Compound, Space group, System, Method, Remark, Result, measured
LaIrZn, P-6m2, -, GGA-PBEsol, without LO-TO splitting, ω_max(Γ) 221 cm-1, -
Tl2FBr, R-3m, on the lattice of Cs2FBr, evGW@r2SCAN, -, calculated band gap E_g 4.94 eV, -
trirutile-type MgTa2O6, -, -1.5% biaxial strain in the (001) plane, GGA-PBEsol, -, average volume per atom 11.2 Å3/atom, unstrained MgTa2O6 (P42/mnm): volume 11.38 Å³/atom (diffraction)
Ga4NAs2Sb, I-42m, at 1.5 GPa, r²SCAN, -, average volume per atom 20.1 Å3/atom, -